Relaxed structures from a DFT study of Re on Be's site in BeO (P63mc)

They can include metastable forms and reference structures, such as a clean host or a free molecule. Learned potentials proposed many of the starting structures, and made any amorphous part.

A periodic cell (Be51O52Re, charge -3, net moment 2 μB), relaxed in DD-RSH-CAM:
104
Lattice="6.7271 6.991 0 -2.6908 9.3213 0 4.0363 2.3303 8.741" pbc="T T T"
Be 5.714 6.501 0.171
Be -1.643 8.807 0.157
Re 0.029 1.473 0.274
O 4.019 3.841 1.657
O 1.361 3.904 1.677
O 0.015 6.18 1.661
O 2.695 6.205 1.659
O 1.348 8.517 1.66
O 3.993 8.536 1.659
O 0.063 10.847 1.673
O 2.711 10.857 1.656
O 5.377 10.905 1.67
O 4.023 13.18 1.664
O 5.339 6.102 1.76
O -1.302 8.411 1.764
Be -1.383 10.06 2.043
Be 5.417 7.747 2.064
Be 2.683 3.066 2.182
Be 1.362 5.438 2.174
Be 4.017 5.391 2.189
Be 0.022 7.721 2.198
Be 2.693 7.755 2.179
Be 1.36 10.065 2.178
Be 4.056 10.075 2.181
Be 2.681 12.407 2.175
Be 5.378 12.435 2.179
Be 4.034 14.724 2.23
O 6.712 8.681 2.252
Be 6.726 10.201 2.299
O 2.678 3.086 3.842
O 1.352 5.452 3.829
O 2.689 7.759 3.839
O 1.363 10.064 3.822
O 4.053 10.086 3.835
O 2.686 12.408 3.83
O 5.379 12.441 3.832
O 4.01 5.402 3.857
O 0.027 7.736 3.864
O 5.328 7.723 3.924
O 8.113 7.711 3.913
O 6.717 10.216 3.945
O 4.035 14.74 3.859
Be 6.726 8.529 4.268
Be 1.341 3.913 4.386
Be 4.022 3.863 4.376
Be 2.686 6.214 4.362
Be 5.375 6.208 4.373
Be 1.352 8.525 4.378
Be 4.045 8.519 4.39
Be -0.008 10.823 4.365
Be 2.694 10.834 4.352
Be 5.369 10.898 4.414
Be 4.044 13.208 4.353
Be 6.732 13.199 4.378
Be 5.395 15.525 4.384
O 4.038 3.874 6.012
O 2.669 6.228 5.984
O 5.408 6.204 6
O 1.341 8.527 6.02
O 4.024 8.53 6.035
O 6.726 8.559 6.013
O 2.684 10.822 5.957
O 5.357 10.889 6.038
O 8.055 10.911 5.982
O 4.073 13.211 5.952
O 6.729 13.198 6.02
O 5.391 15.502 6.025
O 6.739 17.825 5.977
Be 2.636 3.06 6.48
Be 4.04 5.485 6.524
Be 2.75 12.378 6.455
Be 4.043 14.743 6.545
Be 2.686 7.771 6.575
Be 5.4 7.772 6.556
Be 8.06 7.758 6.588
Be 1.337 10.09 6.567
Be 4.025 10.086 6.615
Be 6.719 10.093 6.557
Be 5.381 12.424 6.578
Be 8.077 12.43 6.551
Be 6.723 14.752 6.567
O 3.017 12.267 7.939
O 9.101 9.947 7.97
O 4.028 5.763 8.054
O 6.724 5.402 8.182
O 7.952 7.666 8.168
O 2.651 7.807 8.214
O 5.402 7.784 8.207
O 4.123 10.018 8.191
O 6.691 10.104 8.202
O 5.448 12.426 8.212
O 8.08 12.444 8.187
O 6.723 14.745 8.21
O 8.061 17.047 8.184
Be 5.378 6.223 8.714
Be 6.749 8.527 8.706
Be 4.049 8.556 8.722
Be 5.359 10.84 8.72
Be 8.071 10.851 8.704
Be 4.021 13.176 8.716
Be 6.743 13.196 8.737
Be 9.427 13.232 8.723
Be 5.356 15.536 8.717
Be 8.057 15.561 8.738

A periodic cell (Be51O52Re, charge -4, net moment 1 μB), relaxed in DD-RSH-CAM with forces of up to 0.43 eV/Å left:
104
Lattice="6.7271 6.991 0 -2.6908 9.3213 0 4.0363 2.3303 8.741" pbc="T T T"
Be 5.393 6.23 0.017
Be 2.649 10.847 0.006
Be 5.345 10.945 0.015
Be 4.007 13.169 0.021
Be 1.407 13.251 0.028
Be 1.353 3.403 0.084
Be -0.082 10.995 0.075
O 4.04 8.519 1.644
O 1.378 3.862 1.713
O 4.08 3.898 1.695
O 0.021 6.169 1.671
O 2.706 6.209 1.661
O 5.393 6.217 1.696
O 1.346 8.505 1.656
Be -1.313 10.031 1.665
O 2.721 10.836 1.662
O 0.14 10.901 1.744
O 5.394 10.881 1.665
O 4.036 13.159 1.702
O -1.306 8.399 1.789
O 6.699 8.596 1.937
Be 2.717 3.082 2.227
Be 1.366 5.406 2.16
Be 4.061 5.451 2.193
Be 0.011 7.716 2.234
Be 2.699 7.755 2.185
Be 5.412 7.766 2.24
Be 1.359 10.055 2.202
Be 4.082 10.063 2.158
Be 2.705 12.393 2.209
Be 5.395 12.411 2.196
Be 4.059 14.74 2.218
Be 6.754 10.098 2.26
O 2.689 3.097 3.845
O 1.357 5.43 3.841
O 4.044 5.45 3.818
O 2.712 7.752 3.833
O 1.329 10.027 3.793
O 4.115 10.039 3.757
O 2.694 12.378 3.847
O 5.389 12.404 3.846
O 0.017 7.712 3.873
O 5.385 7.733 3.889
O 6.74 10.121 3.905
O 4.029 14.728 3.866
O 8.092 7.736 4.01
Be 4.02 3.885 4.33
Be 2.708 10.726 4.303
Be 1.352 3.882 4.385
Be 2.696 6.209 4.382
Be 5.401 6.202 4.404
Be 1.352 8.51 4.438
Be 4.057 8.51 4.409
Be 6.778 8.509 4.388
Be 0.002 10.818 4.372
Be 5.383 10.847 4.386
Be 4.038 13.181 4.37
Be 6.731 13.181 4.4
Be 5.402 15.541 4.391
O 2.757 10.324 5.723
O 3.93 4.013 5.876
O 2.662 6.209 6.004
O 5.433 6.205 6.034
O 1.31 8.355 6.005
O 4.098 8.414 6.04
O 9.465 8.564 6.008
O 5.353 10.843 6.025
O 8.036 10.887 6.007
O 6.693 13.143 6.039
O 4.087 13.239 5.979
O 6.758 8.55 6.06
O 5.418 15.522 6.052
Be 2.661 3.109 6.522
Be 4.011 9.992 6.525
Be 4.039 5.494 6.597
Be 5.42 7.745 6.628
Be 2.658 7.754 6.56
Be 8.132 7.771 6.565
Be 6.708 10.09 6.573
Be 5.34 12.395 6.584
Be 8.063 12.423 6.56
Be 2.674 12.916 6.606
Be 6.74 14.723 6.575
Be 4.085 14.786 6.617
Be 1.506 10.438 6.663
O 2.236 11.678 7.278
O 9.156 9.994 8.101
O 6.893 5.556 8.219
O 3.936 5.772 8.153
O 2.644 7.816 8.227
O 8.075 7.772 8.229
O 5.402 7.9 8.199
O 3.993 10.083 8.205
O 6.666 10.138 8.214
O 5.346 12.417 8.214
O 8.044 12.434 8.212
O 6.731 14.706 8.242
O 7.963 16.948 8.287
Re 4.435 3.71 8.594
Be 4.052 8.539 8.725
Be 6.711 8.549 8.723
Be 2.578 10.898 8.69
Be 5.303 10.87 8.734
Be 8.031 10.86 8.723

A periodic cell (Be51O52Re, charge -5), relaxed in DD-RSH-CAM:
104
Lattice="6.7271 6.991 0 -2.6908 9.3213 0 4.0363 2.3303 8.741" pbc="T T T"
Be 2.655 10.849 0.003
Be 5.353 10.952 0.025
Be 4.012 13.173 0.01
Be 1.408 13.279 0.014
Be 1.364 3.375 0.107
Be 5.623 6.373 0.076
Be -0.096 10.977 0.09
O 4.033 8.515 1.646
Be -1.332 10.003 1.607
O 1.376 3.867 1.72
O 4.081 3.898 1.689
O 0.02 6.176 1.675
O 2.708 6.211 1.656
O 5.406 6.219 1.718
O 1.348 8.503 1.658
O 2.727 10.836 1.659
O 0.158 10.895 1.745
O 5.388 10.89 1.673
O 4.038 13.169 1.696
O -1.296 8.415 1.908
O 6.664 8.598 1.961
Be 2.711 3.069 2.215
Be 1.368 5.41 2.159
Be 4.066 5.454 2.174
Be 2.697 7.75 2.185
Be 1.361 10.051 2.205
Be 4.084 10.059 2.157
Be 2.709 12.396 2.198
Be 5.393 12.422 2.197
Be 4.074 14.754 2.246
Be 0.011 7.724 2.258
Be 5.407 7.767 2.258
Be 6.747 10.09 2.261
O 2.675 3.086 3.82
O 1.358 5.423 3.844
O 4.042 5.456 3.796
O 2.711 7.743 3.837
O 1.325 10.017 3.796
O 4.117 10.035 3.756
O 2.697 12.367 3.83
O 5.388 12.405 3.849
O 0.031 7.698 3.898
O 5.376 7.728 3.909
O 6.736 10.126 3.908
O 4.014 14.718 3.892
O 8.082 7.734 4.034
Be 4.008 3.88 4.277
Be 2.705 10.72 4.296
Be 1.352 3.875 4.388
Be 2.702 6.195 4.397
Be 5.39 6.194 4.421
Be 1.355 8.498 4.45
Be 4.05 8.502 4.417
Be 6.775 8.506 4.396
Be -0.012 10.815 4.372
Be 5.382 10.847 4.386
Be 4.031 13.176 4.381
Be 6.735 13.174 4.413
Be 5.4 15.537 4.396
O 2.759 10.291 5.707
O 3.902 4.009 5.784
O 2.662 6.193 6.017
O 5.435 6.205 6.045
O 1.313 8.335 6.011
O 4.096 8.404 6.043
O 9.454 8.559 5.997
O 5.346 10.839 6.02
O 8.031 10.886 6.004
O 6.686 13.132 6.047
O 4.071 13.23 5.981
O 6.747 8.553 6.062
O 5.415 15.511 6.062
Be 2.693 3.116 6.52
Be 4.008 9.982 6.52
Be 2.663 7.729 6.565
Be 5.417 7.741 6.64
Be 8.131 7.774 6.59
Be 6.71 10.09 6.574
Be 1.492 10.431 6.63
Be 5.323 12.392 6.587
Be 8.07 12.416 6.562
Be 2.6 12.953 6.578
Be 6.735 14.718 6.578
Be 4.073 14.773 6.631
Be 4.089 5.408 6.668
O 2.18 11.704 7.193
O 9.143 10.022 8.081
O 6.897 5.55 8.229
O 3.955 5.805 8.185
O 2.648 7.815 8.231
O 8.066 7.777 8.219
O 5.397 7.926 8.204
O 3.987 10.102 8.189
O 6.664 10.148 8.213
O 5.359 12.418 8.213
O 8.052 12.438 8.216
O 6.731 14.707 8.244
O 7.984 16.926 8.231
Be 2.55 10.967 8.539
Re 4.443 3.716 8.605
Be 6.73 8.546 8.708
Be 4.048 8.557 8.723
Be 5.298 10.877 8.731
Be 8.03 10.862 8.719

A periodic cell (Be51O52Re, charge +1), relaxed in DD-RSH-CAM:
104
Lattice="6.7271 6.991 0 -2.6908 9.3213 0 4.0363 2.3303 8.741" pbc="T T T"
Be 1.449 4.009 0.036
Be 5.309 6.061 0.038
Be 0.02 6.235 0.011
Be 2.701 6.226 0.013
Be -1.321 8.486 0.024
Be 1.322 8.542 0.013
Be 3.908 8.5 0.039
Be 0.075 10.863 0.025
Be 2.721 10.868 0.02
Be 5.376 11.02 0.038
Be 1.343 13.152 0.014
Be 4.026 13.22 0.014
O 1.361 3.898 1.671
O 4.037 3.866 1.676
O 0.004 6.219 1.661
O 2.7 6.218 1.669
O 5.368 6.196 1.672
O -1.353 8.544 1.657
O 1.338 8.544 1.661
O 4.023 8.537 1.659
O 6.697 8.562 1.745
O 0 10.871 1.663
O 2.705 10.87 1.66
O 5.39 10.898 1.66
O 4.032 13.208 1.667
Be 2.691 3.099 2.197
Be 4.028 5.426 2.201
Be 1.349 5.452 2.202
Be -0.001 7.769 2.199
Be 2.678 7.766 2.206
Be 5.356 7.758 2.227
Be -1.349 10.092 2.202
Be 1.35 10.089 2.194
Be 4.043 10.099 2.197
Be 6.726 10.127 2.226
Be 2.697 12.423 2.194
Be 5.386 12.448 2.206
Be 4.035 14.757 2.199
O 1.347 5.444 3.844
O 0.001 7.765 3.845
O 2.69 7.771 3.844
O 8.071 7.76 3.84
O 1.348 10.093 3.833
O 4.039 10.098 3.839
O 5.384 12.433 3.847
O 4.04 14.757 3.838
O 2.696 3.107 3.866
O 4.035 5.424 3.868
O 5.373 7.765 3.852
O 6.726 10.111 3.853
O 2.68 12.432 3.867
Be 4.029 3.882 4.31
Be 1.332 3.896 4.367
Be 2.68 6.228 4.366
Be 5.402 6.22 4.365
Be 1.342 8.543 4.373
Be 4.034 8.546 4.38
Be 6.729 8.547 4.372
Be -0.002 10.847 4.357
Be 2.689 10.86 4.367
Be 5.375 10.881 4.38
Be 4.048 13.211 4.371
Be 6.731 13.208 4.381
Be 5.385 15.527 4.374
O 2.686 6.245 6.008
O 5.419 6.24 5.997
O 1.342 8.547 6.023
O 4.042 8.546 6.031
O 9.405 8.5 5.991
O 6.739 8.551 6.024
O 2.688 10.857 6.011
O 5.37 10.878 6.028
O 8.047 10.876 6.008
O 4.056 13.204 6.014
O 6.748 13.197 6.038
O 5.387 15.513 6.024
O 4.012 3.895 6.244
Be 4.057 5.605 6.489
Be 9.279 9.997 6.485
Be 2.786 12.371 6.527
Be 8.057 7.724 6.56
Be 2.682 7.803 6.557
Be 5.405 7.799 6.561
Be 1.338 10.086 6.553
Be 4.039 10.088 6.561
Be 6.697 10.099 6.555
Be 5.409 12.426 6.563
Be 8.096 12.423 6.552
Be 6.736 14.748 6.562
Be 4.051 14.751 6.555
O 4.131 5.846 8.139
O 9.097 9.812 8.138
O 6.728 5.414 8.216
O 8.03 7.665 8.22
O 2.668 7.837 8.214
O 5.43 7.843 8.216
O 4.039 10.082 8.213
O 6.667 10.106 8.212
O 2.894 12.313 8.162
O 5.441 12.426 8.22
O 8.181 12.379 8.222
O 6.745 14.734 8.221
O 8.055 17.091 8.213
Re 3.879 3.967 8.43

A periodic cell (Be51O52Re, charge -2, net moment 1 μB), relaxed in DD-RSH-CAM with forces of up to 0.22 eV/Å left:
104
Lattice="6.7271 6.991 0 -2.6908 9.3213 0 4.0363 2.3303 8.741" pbc="T T T"
Be 5.687 6.461 0.144
Be -1.585 8.765 0.131
Re 0.038 1.459 0.367
O 4.017 3.845 1.648
O 2.69 6.2 1.648
O 2.701 10.857 1.646
O 1.341 3.88 1.66
O 0.014 6.177 1.652
O 1.35 8.517 1.651
O 4.005 8.525 1.664
O 0.025 10.838 1.651
O 5.372 10.903 1.67
O 4.019 13.188 1.657
O 5.342 6.138 1.756
O -1.296 8.409 1.771
Be 2.677 3.067 2.171
Be 1.357 5.429 2.167
Be 4.013 5.393 2.183
Be 0.03 7.708 2.201
Be 5.33 7.723 2.249
Be 2.683 7.751 2.175
Be -1.335 9.997 2.185
Be 1.354 10.066 2.168
Be 4.045 10.08 2.178
Be 2.68 12.409 2.171
Be 5.374 12.438 2.177
Be 4.034 14.724 2.23
O 6.674 8.648 2.252
Be 6.702 10.205 2.32
O 2.676 3.082 3.83
O 1.349 5.441 3.823
O 4.011 5.406 3.844
O 2.684 7.76 3.835
O 1.356 10.069 3.815
O 4.048 10.082 3.831
O 2.688 12.409 3.822
O 5.38 12.435 3.83
O 0.026 7.733 3.863
O 5.312 7.72 3.919
O 8.114 7.708 3.891
O 6.717 10.199 3.944
O 4.032 14.743 3.858
Be 6.724 8.536 4.31
Be 2.692 10.84 4.345
Be 4.045 13.204 4.35
Be 1.346 3.908 4.386
Be 4.023 3.864 4.357
Be 2.682 6.212 4.358
Be 5.367 6.189 4.383
Be 1.348 8.526 4.376
Be 4.02 8.529 4.403
Be 0.003 10.833 4.367
Be 5.362 10.897 4.414
Be 6.734 13.194 4.377
Be 5.398 15.509 4.393
O 4.04 3.88 5.984
O 2.669 6.229 5.981
O 5.405 6.209 5.998
O 1.342 8.533 6.018
O 4.025 8.536 6.036
O 6.727 8.551 6.002
O 2.685 10.83 5.954
O 5.362 10.883 6.038
O 8.062 10.9 5.988
O 4.073 13.211 5.952
O 6.731 13.196 6.02
O 5.391 15.513 6.026
O 6.736 17.835 5.979
Be 2.736 12.394 6.438
Be 2.666 3.082 6.468
Be 4.037 5.477 6.515
Be 8.079 12.429 6.548
Be 4.043 14.747 6.54
Be 2.685 7.771 6.571
Be 5.395 7.773 6.556
Be 8.07 7.763 6.587
Be 1.343 10.092 6.557
Be 4.021 10.094 6.609
Be 6.724 10.093 6.551
Be 5.385 12.424 6.562
Be 6.727 14.753 6.562
O 2.953 12.31 7.94
O 9.22 10.017 7.992
O 4.028 5.725 8.052
O 6.728 5.412 8.179
O 7.997 7.701 8.182
O 2.656 7.805 8.212
O 5.405 7.789 8.203
O 4.098 10.045 8.203
O 6.72 10.107 8.198
O 5.436 12.427 8.203
O 8.083 12.442 8.19
O 6.726 14.748 8.206
O 8.069 17.059 8.184
Be 5.374 6.235 8.689
Be 6.756 8.533 8.706
Be 4.044 8.562 8.72
Be 5.367 10.843 8.718
Be 8.083 10.863 8.697
Be 4.045 13.174 8.677
Be 6.743 13.199 8.73
Be 9.432 13.233 8.714
Be 5.366 15.545 8.713
Be 8.059 15.558 8.733

A periodic cell (Be51O52Re, net moment 3 μB), relaxed in DD-RSH-CAM with forces of up to 0.17 eV/Å left:
104
Lattice="6.7271 6.991 0 -2.6908 9.3213 0 4.0363 2.3303 8.741" pbc="T T T"
Be 1.378 3.968 0.011
Be 5.306 6.14 0.014
Be 0.009 6.208 0.004
Be 2.689 6.23 0.009
Be -1.295 8.487 0.01
Be 1.324 8.542 0.006
Be 3.917 8.547 0.014
Be 0.122 10.862 0.017
Be 2.731 10.886 0.011
Be 5.368 10.967 0.009
Be 1.333 13.177 0.01
Be 4.017 13.23 0.01
O 1.353 3.888 1.667
O 4.032 3.874 1.673
O 0.002 6.21 1.661
O 2.694 6.217 1.671
O 5.361 6.202 1.67
O -1.34 8.534 1.659
O 1.338 8.546 1.663
O 4.02 8.548 1.663
O 0.014 10.873 1.669
O 2.702 10.882 1.67
O 5.381 10.887 1.659
O 4.027 13.211 1.668
O 6.723 8.533 1.799
Be 2.691 3.103 2.2
Be 1.344 5.442 2.195
Be 4.026 5.426 2.206
Be 0.002 7.763 2.195
Be 2.682 7.769 2.199
Be 5.361 7.756 2.223
Be -1.338 10.082 2.213
Be 1.354 10.094 2.196
Be 4.043 10.1 2.192
Be 6.723 10.105 2.205
Be 2.688 12.431 2.202
Be 5.383 12.435 2.192
Be 4.033 14.762 2.189
O 1.343 5.441 3.837
O 0.001 7.766 3.843
O 2.688 7.77 3.843
O 1.349 10.094 3.839
O 4.041 10.096 3.84
O 5.384 12.431 3.838
O 4.039 14.763 3.834
O 2.695 3.108 3.873
O 4.033 5.423 3.876
O 5.369 7.763 3.857
O 8.079 7.759 3.855
O 6.723 10.107 3.852
O 2.684 12.431 3.872
Be 1.328 3.895 4.369
Be 4.035 3.879 4.389
Be 2.678 6.222 4.371
Be 5.392 6.218 4.376
Be 1.342 8.543 4.376
Be 4.033 8.542 4.382
Be 6.727 8.547 4.376
Be 0 10.857 4.371
Be 2.693 10.858 4.368
Be 5.378 10.879 4.377
Be 4.051 13.214 4.364
Be 6.728 13.209 4.373
Be 5.384 15.531 4.377
O 2.672 6.241 6.002
O 5.408 6.231 6.004
O 4.037 8.537 6.029
O 9.402 8.517 6.003
O 1.335 8.554 6.021
O 6.731 8.552 6.029
O 2.696 10.844 6.003
O 5.369 10.88 6.026
O 8.04 10.889 6
O 4.072 13.211 5.994
O 6.739 13.211 6.02
O 5.381 15.524 6.022
O 4.038 3.88 6.214
Be 9.281 10.024 6.525
Be 2.826 12.35 6.534
Be 4.035 5.586 6.553
Be 8.055 7.739 6.565
Be 2.673 7.795 6.568
Be 5.396 7.785 6.569
Be 1.337 10.101 6.559
Be 4.043 10.075 6.569
Be 6.697 10.104 6.566
Be 5.416 12.433 6.564
Be 8.077 12.438 6.555
Be 4.043 14.753 6.554
Be 6.728 14.76 6.562
O 4.047 5.868 8.118
O 9.008 9.894 8.122
O 3.102 12.237 8.116
O 6.728 5.419 8.207
O 8.029 7.69 8.216
O 2.644 7.842 8.214
O 5.424 7.825 8.216
O 4.055 10.04 8.212
O 6.646 10.109 8.214
O 5.484 12.436 8.216
O 8.095 12.437 8.206
O 6.728 14.761 8.217
O 8.052 17.101 8.207
Re 4.016 3.823 8.469

A periodic cell (Be51O52Re, charge +2, net moment 3 μB), relaxed in DD-RSH-CAM with forces of up to 0.55 eV/Å left:
104
Lattice="6.7271 6.991 0 -2.6908 9.3213 0 4.0363 2.3303 8.741" pbc="T T T"
Be 1.454 4.013 0.034
Be 5.305 6.054 0.036
Be 0.019 6.231 0.005
Be 2.691 6.23 0.002
Be -1.314 8.447 0.035
Be 1.321 8.542 0.007
Be 3.879 8.521 0.04
Be 0.116 10.885 0.03
Be 2.723 10.869 0.004
Be 5.355 11.021 0.038
Be 1.349 13.16 0.002
Be 4.031 13.218 0.001
O 2.708 10.867 1.644
O 4.039 13.208 1.65
O 1.36 3.898 1.662
O 4.038 3.869 1.683
O 0.006 6.218 1.654
O 2.696 6.222 1.654
O 5.372 6.199 1.661
O -1.35 8.541 1.655
O 1.34 8.545 1.655
O 4.026 8.54 1.654
O 6.701 8.553 1.719
O 0.005 10.87 1.656
O 5.39 10.891 1.654
Be 2.674 3.09 2.169
Be 1.349 5.459 2.197
Be 4.023 5.452 2.168
Be 5.329 7.738 2.24
Be 0.008 7.763 2.2
Be 2.672 7.768 2.203
Be -1.31 10.067 2.222
Be 1.36 10.085 2.191
Be 4.041 10.099 2.199
Be 6.73 10.159 2.233
Be 2.722 12.409 2.155
Be 5.391 12.451 2.2
Be 4.037 14.75 2.199
O 2.692 3.103 3.839
O 1.347 5.443 3.837
O 4.035 5.428 3.84
O 0.002 7.765 3.839
O 2.69 7.769 3.838
O 5.375 7.763 3.844
O 8.073 7.762 3.834
O 1.351 10.094 3.829
O 4.038 10.099 3.835
O 6.727 10.107 3.841
O 2.689 12.428 3.834
O 5.383 12.433 3.838
O 4.039 14.757 3.833
Be 4.035 3.878 4.01
Be 1.331 3.901 4.359
Be 2.676 6.227 4.359
Be 5.404 6.217 4.362
Be 1.343 8.54 4.369
Be 4.031 8.547 4.377
Be 6.729 8.546 4.374
Be 0.005 10.845 4.354
Be 2.689 10.856 4.357
Be 5.374 10.883 4.374
Be 4.052 13.214 4.359
Be 6.729 13.209 4.373
Be 5.388 15.524 4.372
O 2.691 6.235 6.006
O 5.407 6.229 5.997
O 4.039 8.548 6.023
O 6.735 8.55 6.019
O 9.405 8.511 5.991
O 1.342 8.55 6.019
O 2.683 10.873 6.008
O 5.369 10.88 6.019
O 8.05 10.878 6
O 4.043 13.205 6.008
O 6.745 13.2 6.029
O 5.383 15.515 6.019
O 3.99 3.893 6.441
Be 4.053 5.593 6.488
Be 8.054 7.727 6.549
Be 2.682 7.802 6.545
Be 5.397 7.798 6.549
Be 9.274 10.002 6.471
Be 1.337 10.088 6.542
Be 4.039 10.09 6.548
Be 6.693 10.1 6.543
Be 2.783 12.377 6.497
Be 5.409 12.426 6.55
Be 8.086 12.429 6.537
Be 4.05 14.755 6.546
Be 6.735 14.752 6.553
O 6.731 5.419 8.217
O 4.126 5.787 8.17
O 8.031 7.677 8.214
O 2.675 7.827 8.204
O 5.419 7.832 8.205
O 9.104 9.848 8.165
O 4.035 10.088 8.205
O 6.664 10.106 8.201
O 2.886 12.344 8.19
O 5.436 12.429 8.21
O 8.169 12.386 8.215
O 6.745 14.741 8.217
O 8.059 17.105 8.21
Re 3.913 3.924 8.491

A periodic cell (Be51O52Re, charge +5), relaxed in r2SCAN with forces of up to 0.73 eV/Å left:
104
Lattice="6.7271 6.991 0 -2.6908 9.3213 0 4.0363 2.3303 8.741" pbc="T T T"
Be 0.015 6.204 0.014
Be 2.682 6.245 0.021
Be 1.321 8.528 0.016
Be 2.696 10.882 0.017
Be 4.027 13.204 0.016
Be 1.512 4.028 0.088
Be 5.338 6.007 0.089
Be -1.304 8.318 0.079
Be 3.822 8.624 0.079
Be 0.21 10.932 0.089
Be 5.221 11.024 0.078
O 6.718 8.542 1.514
O 1.354 3.888 1.688
O 0.002 6.214 1.658
O 2.693 6.223 1.681
O 5.366 6.205 1.691
O -1.343 8.528 1.664
O 1.337 8.543 1.659
O 4.021 8.55 1.667
O 0.005 10.875 1.688
O 2.702 10.875 1.678
O 5.373 10.89 1.666
O 4.033 13.21 1.677
O 4.031 3.878 1.936
Be 2.627 3.067 2.231
Be 1.335 5.487 2.211
Be 4.004 5.5 2.201
Be 0.029 7.744 2.226
Be 2.652 7.779 2.22
Be 1.381 10.063 2.211
Be 4.038 10.097 2.234
Be 2.762 12.387 2.171
Be 5.397 12.464 2.218
Be 4.048 14.748 2.225
Be 5.251 7.716 2.253
Be -1.221 9.997 2.257
Be 6.706 10.257 2.255
Be 4.045 3.88 3.728
O 1.328 5.452 3.833
O 2.687 7.78 3.846
O 5.396 7.779 3.823
O 8.064 7.759 3.827
O 1.343 10.076 3.833
O 4.042 10.084 3.847
O 6.714 10.099 3.822
O 5.392 12.428 3.845
O 4.057 14.767 3.838
O 0 7.768 3.858
O 2.677 3.099 3.981
O 4.038 5.449 3.992
O 2.702 12.42 4.003
Be 1.254 3.945 4.36
Be 2.598 6.274 4.356
Be 5.479 6.264 4.358
Be 1.339 8.528 4.398
Be 4.033 8.543 4.401
Be 6.728 8.557 4.389
Be 0.005 10.773 4.359
Be 2.691 10.762 4.356
Be 5.359 10.88 4.401
Be 6.715 13.219 4.398
Be 4.13 13.251 4.356
Be 5.4 15.524 4.403
Be 2.636 3.082 5.888
Be 4.034 5.493 5.868
Be 2.736 12.397 5.856
O 2.668 6.223 6.008
O 5.41 6.22 6.008
O 1.343 8.545 6.045
O 4.041 8.534 6.034
O 6.733 8.55 6.028
O 9.416 8.52 6.009
O 2.68 10.847 6.01
O 5.373 10.878 6.034
O 8.048 10.895 6.003
O 4.053 13.222 6.016
O 6.726 13.209 6.045
O 5.381 15.537 6.052
O 4.029 3.881 6.339
Be 1.343 10.082 6.55
Be 8.06 12.441 6.548
Be 4.046 14.759 6.54
Be 2.693 7.784 6.56
Be 5.383 7.785 6.561
Be 8.054 7.767 6.553
Be 4.047 10.086 6.558
Be 6.705 10.095 6.558
Be 5.395 12.418 6.563
Be 6.735 14.755 6.553
O 2.673 7.799 8.223
O 5.402 7.784 8.224
O 4.042 10.072 8.212
O 6.7 10.099 8.217
O 5.416 12.426 8.231
O 8.095 12.424 8.228
O 8.06 17.114 8.236
O 6.729 5.426 8.259
O 4.048 5.632 8.299
O 8.05 7.731 8.252
O 9.243 9.994 8.3
O 2.86 12.341 8.303
O 6.721 14.762 8.254
Re 4.03 3.89 8.394
Be 5.393 15.521 8.651

A periodic cell (Be51O52Re, charge -5), relaxed in r2SCAN with forces of up to 0.39 eV/Å left:
104
Lattice="6.7271 6.991 0 -2.6908 9.3213 0 4.0363 2.3303 8.741" pbc="T T T"
Be 2.639 10.846 0.004
Be 5.346 10.949 0.026
Be 4.008 13.171 0.021
Be 1.409 13.281 0.014
Be 1.369 3.406 0.108
Be 5.65 6.397 0.084
Be -0.122 10.972 0.085
O 4.036 8.515 1.646
Be -1.324 10.02 1.621
O 1.378 3.877 1.724
O 4.082 3.899 1.688
O 0.021 6.175 1.677
O 2.709 6.214 1.658
O 5.409 6.22 1.719
O 1.349 8.5 1.662
O 2.729 10.832 1.658
O 0.158 10.896 1.748
O 5.392 10.89 1.671
O 4.035 13.164 1.702
O -1.295 8.408 1.872
O 6.666 8.603 1.965
Be 2.711 3.072 2.209
Be 1.372 5.416 2.163
Be 4.067 5.457 2.169
Be 2.7 7.752 2.187
Be 1.362 10.049 2.201
Be 4.088 10.059 2.156
Be 2.705 12.391 2.196
Be 5.394 12.421 2.198
Be 4.072 14.752 2.237
Be 0.014 7.723 2.252
Be 5.407 7.769 2.256
Be 6.75 10.098 2.26
O 2.67 3.084 3.816
O 1.36 5.432 3.844
O 4.043 5.458 3.793
O 2.71 7.75 3.84
O 1.322 10.019 3.791
O 4.124 10.035 3.752
O 2.697 12.362 3.831
O 5.39 12.404 3.847
O 0.03 7.704 3.896
O 5.372 7.726 3.909
O 6.737 10.13 3.911
O 4.017 14.715 3.884
O 8.079 7.732 4.001
Be 4.007 3.877 4.266
Be 2.707 10.727 4.29
Be 1.353 3.88 4.388
Be 2.705 6.198 4.401
Be 5.39 6.191 4.42
Be 4.05 8.508 4.424
Be 6.771 8.507 4.381
Be -0.014 10.814 4.36
Be 5.381 10.848 4.392
Be 4.033 13.172 4.378
Be 6.734 13.177 4.416
Be 5.397 15.537 4.386
Be 1.357 8.51 4.452
O 2.766 10.277 5.694
O 3.895 4.002 5.77
O 2.663 6.199 6.019
O 5.436 6.195 6.043
O 1.312 8.367 6.023
O 5.344 10.836 6.028
O 8.027 10.888 6.003
O 6.687 13.137 6.05
O 4.073 13.223 5.977
O 6.766 17.87 5.989
O 4.1 8.399 6.052
O 6.747 8.546 6.054
O 5.416 15.514 6.052
Be 2.696 3.112 6.514
Be 4.006 9.987 6.534
Be 2.666 7.737 6.575
Be 5.42 7.727 6.643
Be 8.133 7.776 6.59
Be 6.712 10.083 6.574
Be 1.493 10.397 6.632
Be 5.32 12.389 6.59
Be 8.072 12.418 6.565
Be 2.601 12.95 6.578
Be 6.733 14.724 6.582
Be 4.076 14.767 6.628
Be 4.089 5.393 6.673
O 2.197 11.693 7.201
O 9.122 10.021 8.07
O 6.898 5.549 8.224
O 3.957 5.824 8.187
O 2.646 7.819 8.236
O 8.07 7.777 8.217
O 5.405 7.899 8.215
O 3.985 10.091 8.201
O 6.653 10.145 8.212
O 5.342 12.417 8.216
O 8.044 12.444 8.22
O 6.73 14.703 8.245
O 7.978 16.92 8.238
Re 4.437 3.731 8.603
Be 2.552 10.968 8.59
Be 4.052 8.544 8.73
Be 6.739 8.543 8.711
Be 5.29 10.873 8.737
Be 8.022 10.865 8.722
